Computed values

We ran r²SCAN on MnCr3O6 (manganese chromium oxide) in #4 and found that its largest site-resolved magnetic moment is 3.20 μ_B, its saturation magnetization is 0.00 T and its energetic preference for ferromagnetism over the lowest-lying alternative ordering is -59 meV per magnetic atom.

We ran r²SCAN+rVV10 on Ag15Cd8MoSi8Te8Se24 in #1 and found that its largest site-resolved magnetic moment is 2.72 μ_B, its saturation magnetization is 0.00 T and its energetic preference for ferromagnetism over the lowest-lying alternative ordering is -2 meV per magnetic atom.

Measurements on Fe2NiGa (F-43m) find a saturation moment per atom of 1.222 μB (inverse Heusler, Hg2CuTi type, SQUID magnetometry). We ran r²SCAN on inverse Heusler Fe2NiGa and found that its largest site-resolved magnetic moment is 2.86 μ_B, its saturation magnetization is 1.32 T, its absolute value of the spin polarization at EF is 11 % and its energetic preference for ferromagnetism over the lowest-lying alternative ordering is 101 meV per magnetic atom.

We ran r²SCAN on NaLa2Lu3 intermetallic in #187 (remark: the magnetic order is undecided) and found that its largest site-resolved magnetic moment is 0.28 μ_B, its saturation magnetization is 0.04 T, its absolute value of the spin polarization at EF is 11 % and its energetic preference for ferromagnetism over the lowest-lying alternative ordering is 0.4 meV per magnetic atom.

We ran r²SCAN+U on Ca7Mn8Si17O48 in #1 and found that its largest site-resolved magnetic moment is 4.23 μ_B, its saturation magnetization is 0.00 T and its energetic preference for ferromagnetism over the lowest-lying alternative ordering is -7 meV per magnetic atom.

We ran r²SCAN on FeCoNi2Rh3Zn3 in #160 and found that its largest site-resolved magnetic moment is 3.36 μ_B, its saturation magnetization is 0.71 T, its absolute value of the spin polarization at EF is 64 % and its energetic preference for ferromagnetism over the lowest-lying alternative ordering is 10.3 meV per magnetic atom.

We ran r²SCAN on Fe5Co6Si (iron cobalt silicide) in #71 and found that its largest site-resolved magnetic moment is 3.14 μ_B, its saturation magnetization is 2.18 T, its absolute value of the spin polarization at EF is 5 % and its energetic preference for ferromagnetism over the lowest-lying alternative ordering is 157 meV per magnetic atom.

We ran r²SCAN on K2NiCu4F2 (potassium nickel copper fluoride) in #129 (remark: the magnetic order is undecided) and found that its largest site-resolved magnetic moment is 0.06 μ_B, its saturation magnetization is 0.00 T, its absolute value of the spin polarization at EF is 5 % and its energetic preference for ferromagnetism over the lowest-lying alternative ordering is 0.0 meV per magnetic atom.